Calculated properties

MgCu<sub>2</sub>TiTe<sub>4</sub> in #82 by MACE-MPA-0 (machine-learned potential) (remark: without LO-TO splitting) → maximum zone-center phonon frequency (no LO-TO splitting) 241 cm^-1
Ga<sub>2</sub>BN<sub>3</sub> in #44 by PBEsol (remark: without LO-TO splitting) → maximum zone-center phonon frequency (no LO-TO splitting) 915 cm^-1
Al<sub>3</sub>P<sub>2</sub>As in #156 by LDA (remark: without LO-TO splitting) → maximum zone-center phonon frequency (no LO-TO splitting) 440 cm^-1
Ti<sub>2</sub>TaMoRh<sub>2</sub> in #99 by HSE06 (remark: without LO-TO splitting) → maximum zone-center phonon frequency (no LO-TO splitting) 275 cm^-1
dolomite CaMgC2O6 in R-3 by r2SCAN (remark: without LO-TO splitting) → maximum zone-center phonon frequency (no LO-TO splitting) 1453 cm^-1 [experiment: highest zone-centre phonon = 1441 cm⁻¹ (295 K, Raman)]
Ba<sub>2</sub>TiPbO<sub>6</sub> in #123 by MACE-MPA-0 (machine-learned potential) (remark: without LO-TO splitting) → maximum zone-center phonon frequency (no LO-TO splitting) 643 cm^-1
rhombohedral CsIrS₂ in R3m by optB88-vdW (remark: without LO-TO splitting) → maximum zone-center phonon frequency (no LO-TO splitting) 338 cm^-1
TaAu<sub>2</sub> in #71 by PBEsol (remark: without LO-TO splitting) → maximum zone-center phonon frequency (no LO-TO splitting) 159 cm^-1
BaZn<sub>2</sub>O<sub>3</sub> in #71 by vdW-DF-cx (remark: without LO-TO splitting) → maximum zone-center phonon frequency (no LO-TO splitting) 541 cm^-1
orthorhombic I₄K₃Rb in Cmmm by PBEsol (remark: without LO-TO splitting) → maximum zone-center phonon frequency (no LO-TO splitting) 121 cm^-1
AuCu3-type YPt<sub>3</sub> by rev-vdW-DF2 (remark: without LO-TO splitting) → maximum zone-center phonon frequency (no LO-TO splitting) 200 cm^-1
Ca<sub>5</sub>In<sub>4</sub>Sn in #123 by MACE-MPA-0 (machine-learned potential) (remark: without LO-TO splitting) → maximum zone-center phonon frequency (no LO-TO splitting) 151 cm^-1
Co3Fe in Pmmn by SevenNet-l3i5 (machine-learned potential) (remark: without LO-TO splitting) → maximum zone-center phonon frequency (no LO-TO splitting) 291 cm^-1
MgGa<sub>2</sub>GeN<sub>4</sub> in #25 by PBEsol (remark: without LO-TO splitting) → maximum zone-center phonon frequency (no LO-TO splitting) 755 cm^-1
SrAg<sub>4</sub>Sn in #216 by r2SCAN (remark: without LO-TO splitting) → maximum zone-center phonon frequency (no LO-TO splitting) 202 cm^-1
SrMgNi<sub>4</sub>Sn<sub>2</sub> in #166 by SevenNet-l3i5 (machine-learned potential) (remark: without LO-TO splitting) → maximum zone-center phonon frequency (no LO-TO splitting) 341 cm^-1
K<sub>2</sub>BaTa<sub>2</sub>O<sub>7</sub> in #139 by PBEsol (remark: without LO-TO splitting) → maximum zone-center phonon frequency (no LO-TO splitting) 801 cm^-1
K<sub>2</sub>CaH<sub>4</sub> in #139 by LDA (remark: without LO-TO splitting) → maximum zone-center phonon frequency (no LO-TO splitting) 1353 cm^-1
Hf2Al in Cmcm by HSE06 (remark: without LO-TO splitting) → maximum zone-center phonon frequency (no LO-TO splitting) 280 cm^-1
C<sub>14</sub>H<sub>9</sub>I in #62, under 6 GPa by HSE06+D3(BJ) (remark: doubtful: the cell isn't fully relaxed; without LO-TO splitting) → maximum zone-center phonon frequency (no LO-TO splitting) 3277 cm^-1
CrNi<sub>7</sub> in #123 by MEAM (force field) (remark: without LO-TO splitting) → maximum zone-center phonon frequency (no LO-TO splitting) 303 cm^-1
PdZn<sub>2</sub>Al in #194 by PET-OMat-S (machine-learned potential) (remark: without LO-TO splitting) → maximum zone-center phonon frequency (no LO-TO splitting) 317 cm^-1
AgCu2Al4 in R-3m by PBEsol (remark: without LO-TO splitting) → maximum zone-center phonon frequency (no LO-TO splitting) 307 cm^-1
Mn<sub>5</sub>Al<sub>6</sub> in #71 by PBEsol (remark: without LO-TO splitting) → maximum zone-center phonon frequency (no LO-TO splitting) 382 cm^-1